When Ba4CaTiNb2O12 in R-3m (gap: G0W0, wavelength: 193, period: 100, width: 30, height: 150) is calculated with r2SCAN with the gap of G₀W₀@r2SCAN, with independent particles, the film refractive index at 193 nm is 2.56 and the optical constant k of the film at 193 nm is 1.03.
When monoclinic Pb2SnGeTe4(1 1 -3) in Cm, #8 is calculated with r2SCAN meta-GGA, the E_surf is 0.21 J/m².
We ran HSEsol, of the electrons alone, at long wavelengths on NaBi3S5 in P-1 and found that its refraction index is 3.085 and its birefringence magnitude is 0.442.
When orthorhombic CoAsTe in Pbca, #61 is calculated with HSE06 hybrid DFT, the computed band gap is 0.57 eV.
When tetragonal Al2SnTe in I-42d, #122 is calculated with r2SCAN meta-GGA, the bulk elastic modulus is 47 GPa.
We ran a fit to the RPA's screening (on r2SCAN's bands) on orthorhombic ZnIn2SnN4 in Pmn21, #31 and found that its screening parameter μ is 1.32 Å⁻¹.
When rhombohedral TlGaO2 in R32, #155 is calculated with r2SCAN+rVV10, the elastic shear modulus is 24 GPa and the Young's modulus E is 66 GPa.
When Ge2WO6 in P42/mnm (temperature: 300) is calculated with Boltzmann equation in r2SCAN+U (remark: without scattering by spins), the average lattice thermal conductivity at room temperature (r2SCAN+U) is 15.9 W/m·K, the lattice thermal conductivity along the least conductive direction at room temperature (BTE, r2SCAN+U) is 15.57 W/m·K and the ratio of maximum to minimum directional lattice thermal conductivity at room temperature from the Boltzmann transport equation with r2SCAN+U is 1.07.
When rhombohedral Ag2MgTe2(11-20) in R-3m, #166 is calculated with r2SCAN+rVV10, the E_surf is 0.52 J/m².
We ran r2SCAN meta-GGA on tetragonal TaMo(1 1 3) in P4/nmm, #129 and found that its electron work function is 3.79 eV.
When tetragonal calcium gallate in P4122, #91 (temperature: 300) is calculated with Boltzmann equation in PET-MAD, on a structure that the potential relaxed and DFT didn't, the κC/(κP + κC) at room temperature (phonon BTE, ML potential) is 7.00 %, the relative contribution of four-phonon processes to the scattering of heat-carrying modes at room temperature, from the Boltzmann transport equation with a machine-learned potential is 3.0 %, the cutoff MFP giving half of the total lattice thermal conductivity at room temperature by the BTE with a machine-learned force field is 61.3 nm, the κL along a at room temperature (MLIP, BTE) is 8.82 W/m·K, the b-axis lattice thermal conductivity at room temperature (machine-learned interatomic potential, phonon BTE) is 8.82 W/m·K and the c-axis phonon thermal conductivity κph at room temperature (Boltzmann transport equation, MLFF) is 11.19 W/m·K.
When hexagonal SrNd3Te4 in P63mc, #186 is calculated with r2SCAN meta-GGA (remark: 4f moments left out), the magnetization M is 0.00 Bohr magnetons per atom.
We ran DFT (PBEsol) on CaHfZrN3 in P3m1 and found that its bulk elastic modulus is 205 GPa.
We ran r2SCAN+rVV10 on cubic Sc4SnSb3 in Pm-3m, #221 and found that its density ρ is 5.47 g/cm³, its E_hull (compound itself excluded from the hull) is 73 meV per atom, its E_coh per atom is 4.55 eV/atom and its density of states at the Fermi energy is 0.28 per eV per atom.
When rhombohedral SrCdSnGeO6 in R3, #146 (bands: hse06, direction: fastest, kelvin: 300, field: 300, length: 50) is calculated with ensemble Monte Carlo (on r2SCAN's valleys corrected by HSE06), the maximum electron drift velocity is 2.44 10⁷ cm/s, the E-field to attain 90% of max. electron velocity is 310 kV/cm, the v_drift (electrons, F = 300 kV/cm) is 2.17 10⁷ cm/s, the average energy per electron in an electric field of 300 kV/cm is 0.244 eV, the electron v_avg from x = 0 to 50 nm under an applied field of 300 kV/cm is 2.02 10⁷ cm/s and the Monte Carlo electron mobility along the field is 190 cm² V⁻¹ s⁻¹.
We ran r2SCAN meta-GGA on tetragonal CsZn2SnP3 in P42/mmc, #131 and found that its magnetization M is 0.00 Bohr magnetons per atom.
We ran r2SCAN meta-GGA on Cu2IrO5 in C2/c and found that its density ρ is 8.02 g/cm³, its E_hull (compound itself excluded from the hull) is 70 meV per atom, its E_coh per atom is 4.33 eV/atom and its density of states at the Fermi energy is 0.41 per eV per atom.
When Sc6Ni18Ge11 in Immm is calculated with r2SCAN meta-GGA, the absolute ratio of negative- to positive-Grüneisen mode contributions to thermal expansion at room temperature, calculated with r²SCAN is 0.00 %, the fully quasi-harmonic mean linear thermal expansivity at room temperature computed with r2SCAN is 13.6 ppm/K and the abs(mean αL(300–1000 K) − 8 × 10⁻⁶/K) by r²SCAN is 5.4 ppm/K.
We ran r2SCAN, on the structure from HSE06 on monoclinic LiCuGe2Te3 in Cm, #8 and found that its optical relative permittivity at the r²SCAN level is 21.81.
We ran r2SCAN meta-GGA on orthorhombic CaPb5 in Cmmm, #65 and found that its magnetization M is 0.00 Bohr magnetons per atom.
We ran r2SCAN+U+rVV10 on cubic manganese(II) chloride in Fd-3m, #227 (remark: the magnetic order is undecided) and found that its magnetization M is 1.67 Bohr magnetons per atom.
We ran HSE06 hybrid DFT on cubic B4As3P in P-43m, #215 (temperature: 300) and found that its HSE06 BTE lattice thermal conductivity κL in the best-conducting direction at room temperature is 442.00 W/m·K, its average isotopically pure lattice thermal conductivity at room temperature (BTE, HSE06) is 470.26 W/m·K, its 4-phonon scattering normalised by total scattering for heat-transporting modes at room temperature (phonon Boltzmann equation, HSE06 hybrid DFT) is 7.0 %, its thermal-conductivity-weighted median phonon mean free path at room temperature from HSE06 BTE calculations is 683.5 nm, its κ_lat (a axis, 300 K, HSE06 BTE) is 442.00 W/m·K and its lattice thermal conductivity along the b axis at room temperature from the Boltzmann transport equation with HSE06 is 442.00 W/m·K.
We ran HSE06+D3 on InS in P63/mmc and found that its average volume per atom is 25.4 Å³/atom. Experiment gives InS (Pnnm) a volume of 23.29 Å³/atom (diffraction).
When monoclinic SiPOF5 in P21/m, #11 is calculated with BSE on r2SCAN, the phosphorus K-edge XANES linear dichroic signal is 1.81 Mb and the E_CBM − E_peak for the first P K-edge XANES peak (BSE) is 6.5 eV.